In2AsN [P4/mmm], at 6 GPa
functional: GGA-PBEsol
remark: without LO-TO splitting
highest optical phonon frequency at Γ: 284 cm-1

wolframite-type indium vanadate [No. 13]
functional: r²SCAN
remark: without LO-TO splitting
highest optical phonon frequency at Γ: 827 cm-1
experiment: InVO4 (Cmcm): highest zone-centre phonon = 918 cm⁻¹ (Raman)